rock salt MgS (Fm-3m, no. 225) was studied in HSE06, where its formation energy equals -1.59 eV atom⁻¹. In the lab, it shows a formation enthalpy of -347 kJ/mol, or -1.8 eV/atom (298 K).
Within r2SCAN, MgGaAl (Pnma, no. 62) is found to have a net spin moment of 0.00 Bohr magnetons per atom.
The (001) face of AgNbO3 (P2_1/c, no. 14) (against: water) was studied in HSE06, as a correction to r2SCAN (remark: about 1.1 eV more on a face of like energy), where its HSE06-calculated ionization energy (IE) equals 7.44 eV and its electron affinity χ calculated with HSE06 equals 4.47 eV.
GeO2 (Ia-3, no. 206) was studied in r2SCAN, where its bulk modulus equals 29 GPa. Measurements on GeO2 (P42/mnm) find a bulk modulus of 247 GPa (powder, diamond-anvil X-ray diffraction).
Within r2SCAN, the (110) surface of CrPa2O8 (P-1) (no spin) is found to have a surface formation energy of 0.43 J m⁻².
Within r2SCAN, KBa2Ta2VO9 (P-3m1, no. 164) is found to have a formation energy of -3.10 eV atom⁻¹.
Within band alignment in G0W0 (on r2SCAN's bands), the (001) face of CsAl5Sb4Te2 (I-4m2, no. 119) is found to have a G0W0 ionization potential of 2.49 eV and a G0W0 electron affinity of the most stable surface of 0.37 eV.
The (100) face of Mg2Zn22S23 (Pm, no. 6) was studied in r2SCAN, where its surface formation energy equals 0.55 J m⁻².
Ba3AlO3NH2 (Cmce, no. 64) was studied in r2SCAN+rVV10, where its formation energy equals -2.17 eV atom⁻¹.
BeGa2Si2O8 (I4_1/acd, no. 142) was studied in r2SCAN, where its hole self-trapping energy equals 0.73 eV and its energy of the self-trapped hole level above the valence band maximum equals 2.06 eV.
Within r2SCAN, Co2NiGe7 (I4/mmm, no. 139) is found to have a net spin moment of 0.00 Bohr magnetons per atom.
Within r2SCAN+rVV10, harmonic, CsC7Te (R-3, no. 148) is found to have a lowest zone-centre optical mode frequency calculated with r2SCAN (negative if imaginary) of 15 cm⁻¹, a maximum Γ-point phonon frequency ω_max (r²SCAN, no non-analytic term correction) of 1574 cm⁻¹, a r2SCAN minimum phonon frequency ω_min over cell-doubling modes (< 0 if imaginary) of -19 cm⁻¹ and a highest phonon frequency calculated with r2SCAN of 1640 cm⁻¹.
Within RPBE, the (001) face of α-Pt2Si is found to have a RPBE ΔE_ads(*C) of 3.39 eV.
LiNiScWO6 (R3, no. 146) was studied in HSE06, where its average volume per atom equals 10.6 Å3/atom.
TiPt2Zn (I4/mmm, no. 139) was studied in r2SCAN, where its average volume per atom equals 14.7 Å3/atom.
ZnIn2SnP4 (I-42m, no. 121) was studied in HSE06, where its calculated Eg^dir equals 1.46 eV and its calculated Eg (with SOC) equals 1.43 eV.